Formula & Space group & System & Functional & Remark & Result & expt. \\
\hline
TiWRu3Ni3 & Pmm2 & - & PET-OMat-S (machine-learned potential) & - & polycrystalline shear modulus in the Voigt-Reuss-Hill approximation 116.1 GPa; VRH Young's modulus 299.8 GPa; Poisson's ratio νH in the Hill approximation 0.291; polycrystalline longitudinal elastic wave velocity vl 5.912 km/s; isotropic aggregate VS 3.211 km/s; Debye characteristic temperature from elastic data 452.4 K & - \\
diamond cubic Si & Fd-3m & - & r2SCAN & - & polycrystalline shear modulus in the Voigt-Reuss-Hill approximation 69.40 GPa; VRH Young's modulus 168.0 GPa; c11 168.0 GPa; c12 60.98 GPa; c44 82.57 GPa & shear modulus = 64.1 GPa, Young's modulus = 165 GPa (bulk), C11 = 166 GPa (diamond, single crystal, pure), C12 = 64 GPa (single crystal, 300 K), C44 = 79.6 GPa (diamond, single crystal, pure) \\
Au3As & Pm-3m & - & PET-OMAD-S (machine-learned potential) & - & polycrystalline shear modulus in the Voigt-Reuss-Hill approximation 6.26 GPa; VRH Young's modulus 18.50 GPa; c11 133.3 GPa; c12 126.8 GPa; c44 9.65 GPa; Poisson's ratio νH in the Hill approximation 0.476 & - \\
WMoO6 & P4/mmm & - & SevenNet-0 (machine-learned potential) & - & polycrystalline shear modulus in the Voigt-Reuss-Hill approximation 109.8 GPa; VRH Young's modulus 281.6 GPa; c11 559.6 GPa; c12 46.54 GPa; c13 43.71 GPa; c33 552.3 GPa & - \\
SiGe & I2_12_12_1 & - & PET-OMat-S (machine-learned potential) & - & polycrystalline shear modulus in the Voigt-Reuss-Hill approximation 52.39 GPa; VRH Young's modulus 126.4 GPa; Poisson's ratio νH in the Hill approximation 0.207; HV (empirical estimate) 7.911 GPa; polycrystalline longitudinal elastic wave velocity vl 6.098 km/s; isotropic aggregate VS 3.708 km/s & - \\
ZrCu & Pm-3m & - & PET-OMat-S (machine-learned potential) & - & polycrystalline shear modulus in the Voigt-Reuss-Hill approximation 23.69 GPa; VRH Young's modulus 66.48 GPa; c11 126.2 GPa; c12 108.3 GPa; c44 44.35 GPa; Poisson's ratio νH in the Hill approximation 0.403 & ZrCu (amorphous): shear modulus = 28.7 GPa (ultrasonic velocity), Young's modulus = 85 GPa, Poisson's ratio = 0.36 (metallic glass) \\
AlN & - & at the lattice parameters of GaN & PBEsol & - & polycrystalline shear modulus in the Voigt-Reuss-Hill approximation 115.7 GPa; VRH Young's modulus 273.9 GPa; c11 319.3 GPa; c12 80.11 GPa; c13 48.60 GPa & unstrained AlN (P63mc): shear modulus = 126 GPa (ceramic, hot-pressed), C12 = 140 GPa, C13 = 100 GPa; unstrained AlN (hexagonal, P63mc): Young's modulus = 350 GPa (ceramic); unstrained AlN (wurtzite, P63mc): C11 = 411 GPa (single crystal, Brillouin scattering) \\
ZnSn2CuO4 & P4mm & - & SevenNet-l3i5 (machine-learned potential) & - & polycrystalline shear modulus in the Voigt-Reuss-Hill approximation 22.31 GPa; VRH Young's modulus 61.04 GPa; Poisson's ratio νH in the Hill approximation 0.368; polycrystalline longitudinal elastic wave velocity vl 4.403 km/s; isotropic aggregate VS 2.013 km/s; Debye characteristic temperature from elastic data 266.8 K & - \\
Pb4C3Ge & P-4m2 & - & PET-OMAD-S (machine-learned potential) & - & polycrystalline shear modulus in the Voigt-Reuss-Hill approximation 30.35 GPa; VRH Young's modulus 79.46 GPa; c11 111.7 GPa; c12 43.50 GPa; c13 55.38 GPa; c33 93.12 GPa & - \\
Li2GaAlTe4 & I-4 & - & PET-MAD-S 1.6 (machine-learned potential) & - & polycrystalline shear modulus in the Voigt-Reuss-Hill approximation 14.24 GPa; VRH Young's modulus 36.62 GPa; c11 40.36 GPa; c12 19.97 GPa; c13 23.71 GPa; c33 41.87 GPa & - \\
zinc-blende GaAs & F-43m & - & r2SCAN & - & polycrystalline shear modulus in the Voigt-Reuss-Hill approximation 47.68 GPa; VRH Young's modulus 117.3 GPa; c11 117.0 GPa; c12 49.89 GPa; c44 60.32 GPa & shear modulus = 46.6 GPa, Young's modulus = 116 GPa, C11 = 121.1 GPa, C12 = 53.2 GPa (zincblende, single crystal, pure), C44 = 59.4 GPa (at room temperature, on a single crystal) \\
TiMoS4 & P-6m2 & - & GFN1-xTB (tight binding) & doubtful: it relaxed to a cell whose proportions differ from the given one's by over 8% & polycrystalline shear modulus in the Voigt-Reuss-Hill approximation 18.63 GPa; VRH Young's modulus 50.12 GPa; c11 139.0 GPa; c12 49.69 GPa; c13 15.07 GPa & - \\